Task: estimate the rev-vdW-DF2 result for 1T-PtSe₂ [No. 164].
Answer: volume 21.2 Å³ per atom
Experimentally, it has a volume of 20.18 Å³/atom (diffraction).

Q: What does DFT (LDA) give for GaSe [No. 140] (+2.4% [110] uniaxial strain, lateral dimensions fixed)?
A: The energy relative to the unstrained cell is 2.130 meV/atom and the uniaxial stress, positive in tension is 1.479 GPa.

Task: estimate the MACE-MPA-0 (machine-learned potential) result for CuPb₂O₂Br [No. 166] (remark: without LO-TO splitting).
Answer: top optical phonon 631 cm⁻¹

Task: estimate the SevenNet-0 (machine-learned potential) result for ordered Ge₀.₇₅Si₀.₂₅ [No. 115].
Answer: elastic constant C44 24.42 GPa, Poisson's ratio (Hill average) 0.322, Vickers hardness (empirical estimate) 3.577 GPa, longitudinal speed of sound in a polycrystal 4.476 km/s, transverse speed of sound in a polycrystal 2.294 km/s and elastic Debye temperature 270.2 K

Task: estimate the DFT-r2SCAN result for HfSi₆C₇ [No. 160] (remark: doubtful: it includes the strain energy of another functional's geometry).
Answer: energy of formation -0.26 eV per atom

Task: estimate the PET-MAD-S 1.6 (machine-learned potential) result for brookite TiO₂ [No. 61] ((010) biaxial strain, ε = -0.8%).
Answer: energy relative to the unstrained cell 1.102 meV/atom and mean in-plane stress, positive in tension -2.066 GPa

Q: What does GW (G₀W₀@PBEsol) give for hexagonal GaN?
A: The theoretical band gap is 3.16 eV.
When it is measured, the band gap is 3.4 eV (wurtzite, optical).

Q: What does DFT-PBE give for PbCa₂BaO [No. 123] ((100) biaxial strain, ε = +0.5%)?
A: The lattice constant c is 5.437 Å, the density is 5.321 g/cm³, the mean distance to the nearest neighbour is 2.761 Å, the shortest distance from Ca to its first shell of neighbours is 2.503 Å, the longest distance from Ca to its first shell of neighbours is 2.526 Å and the strain normal to the (100) plane is -0.426 %.

Q: What does Stillinger-Weber (force field) give for ordered Hg₀.₂₅Zn₀.₇₅Se [No. 156]?
A: The volume is 24.0 Å³ per atom.

Q: What does mBJ give for CaMnO3 [Pnma] (spins ferromagnetic)?
A: The net moment is 0.60 μB per atom.

Q: What does DFT (LDA) give for wurtzite BeTe [P63mc]?
A: The static permittivity is 8.3.

Q: What does DFT-PBE give for HfSi₇C₈ [No. 156]?
A: The density is 4.386 g/cm³, the mean distance to the nearest neighbour is 1.914 Å, the lattice constant a is 3.143 Å, the lattice constant c is 20.86 Å and the mean distance from the Hf site to its 4 nearest neighbours is 2.111 Å.